Calculated properties

compound & space group & case & functional & result & expt. \\
\hline
Mn2FeO4 & I41/amd & - & r2SCAN & volume 11 Å³/atom & - \\
ZnBeSiO$_{4}$ & I2$_{1}$2$_{1}$2$_{1}$ & - & r2SCAN & electronic part of the relative permittivity at the r²SCAN level 3.11 & - \\
W$_{2}$Co$_{2}$SiP & Cmcm & - & r2SCAN & D$_{calc}$ 12.81 g/cc; energy relative to the most stable decomposition products 126 meV/atom; cohesive energy 5.81 eV per atom; total density of states (TDOS) at E$_{F}$ 0.31 per eV per atom & - \\
Cu2FeO4 & I41/amd & transition: Curie & PBE linear response & paramagnetic Curie temperature θ$_{p}$ from linear-response theory 1235 K; magnon bandwidth from linear-response theory 387 meV & - \\
Hf5Pd14 & P4/m & - & r2SCAN & volume 16 Å³/atom & - \\
pyroxene-type BiGaO$_{3}$ & - & - & HSE06 & ΔE$_{f}$ -1.5 eV per atom & - \\
K$_{2}$Ta$_{3}$Se$_{9}$ & Cm & without spin polarization & r2SCAN & ΔE$_{f}$ -0.9 eV per atom & - \\
tetradymite (Bi$_{2}$Te$_{2}$S) & - & - & PBE & computed direct band gap 0.67 eV & band gap 0.22 eV (polycrystal, from the Seebeck coefficient against temperature) \\
LiAg$_{2}$IrF$_{6}$ & R$\bar{3}$ & gap: HSE06, wavelength: 589, thickness: 500 & r2SCAN with independent particles and HSE06's gap, at long wavelengths & index of refraction n(λ → ∞) at the independent-particle level 1.74; zero-frequency birefringence at the independent-particle level 0.006 & - \\
Ba$_{2}$MnUO$_{6}$ & Fm$\bar{3}$m & - & r2SCAN & D$_{calc}$ 7.29 g/cc; cohesive energy 6.10 eV per atom & - \\
Mn$_{2}$MoGa & I4/mmm & - & r2SCAN & volume 14 Å³/atom & - \\
GdS & Fm-3m & - & r2SCAN+rVV10 & volume 22 Å³/atom & - \\
Lu$_{2}$Te$_{3}$ & Fddd & - & r2SCAN & modulus of rigidity (G) 25 GPa; Young's modulus 62 GPa & - \\
La$_{2}$Ni$_{5}$B$_{4}$ & C2/m & - & r2SCAN & net spin moment 0.0 μB per atom & - \\
AuCrO$_{2}$ & R$\bar{3}$m & - & PBEsol & volume 12 Å³/atom & - \\
Cs$_{4}$RaU$_{3}$O$_{12}$ & Im$\bar{3}$ & - & r2SCAN & ΔE$_{f}$ -3.0 eV per atom & - \\